{"formula": "TaPtCu4", "sg": "F-43m, No. 216", "xc": "EAM (force field)", "polycrystalline longitudinal sound velocity [km/s]": 4.464, "aggregate shear-wave velocity VS [km/s]": 2.206, "Debye temperature derived from elastic moduli [K]": 315.3}
{"formula": "Ti2HfSb", "sg": "P4/mmm, No. 123", "xc": "PBEsol+DMFT", "largest screened d-shell local moment in the paramagnetic phase [Bohr magnetons]": 0.186, "maximum instantaneous local moment of a d shell [Bohr magnetons]": 1.664, "mass enhancement m*/m": 1.153}
{"formula": "aluminum arsenate", "sg": "I-4, No. 82", "case": "+2% biaxial strain parallel to (001)", "xc": "DD-r2SCANH", "calculated minimum direct band gap [eV]": 9.394}
{"formula": "LaCuGa2Al", "sg": "I-4m2", "case": "on the lattice of LaAgGa2Al", "xc": "GGA-PBEsol", "electrical resistivity at 300 K [uOhm cm]": 24.5}
{"formula": "MoCo", "sg": "P4/mmm, No. 123", "case": "with the lattice vectors of MoIr", "xc": "r²SCAN", "magnetic moment [μB per atom]": 0.84}
{"formula": "InGa2Bi3", "sg": "I-4m2, No. 119", "xc": "GGA-PBEsol", "remark": "metallic, and in good metals electrons carry most of the heat; the lattice part leaves out scattering by electrons, so may be too high", "minimum optical phonon frequency ω_min at the Γ point (imaginary modes negative) [cm^-1]": 25.34, "mean phonon thermal conductivity κph at a temperature of 300 K [W m⁻¹ K⁻¹]": 4.242, "lattice contribution to the c-axis thermal conductivity at room temperature [W m⁻¹ K⁻¹]": 3.989, "directionally averaged lattice thermal conductivity at room temperature without isotope scattering [W m⁻¹ K⁻¹]": 4.252}
{"formula": "MgZrRhAl", "sg": "F-43m, No. 216", "xc": "GGA-PBEsol", "GH [GPa]": 57.92, "Hill-averaged Young's modulus [GPa]": 151.8, "elastic stiffness constant C11 [GPa]": 172.6, "elastic stiffness constant C12 [GPa]": 113.8, "elastic stiffness constant C44 [GPa]": 90.96}
{"formula": "LaFe2C2", "sg": "I4/mmm, No. 139", "case": "+4.5% biaxial strain parallel to (001)", "xc": "r²SCAN", "remark": "without LO-TO splitting", "highest optical phonon frequency at Γ [cm^-1]": 563}
{"formula": "ordered Cs0.75K0.25AgO", "sg": "P1, No. 1", "xc": "GGA-PBEsol", "calculated minimum direct band gap [eV]": 1.566}
{"formula": "RbMgRhCl6", "sg": "P312, No. 149", "xc": "HSE", "calculated electronic band gap [eV]": 3.62}
{"formula": "lead telluride", "sg": "P63/mmc, No. 194", "case": "ε_[11-20] = +1.6%, uniaxial", "xc": "r²SCAN", "remark": "without LO-TO splitting", "highest optical phonon frequency at Γ [cm^-1]": 107, "experiment": "unstrained PbTe (Fm-3m): highest zone-centre phonon 31.7 cm⁻¹ (a transverse optical mode, at 300 K)"}
{"formula": "ordered Cd0.75Hg0.25Se", "sg": "Pm-3m, No. 221", "xc": "HSE", "volume per atom [Å³/atom]": 23.1}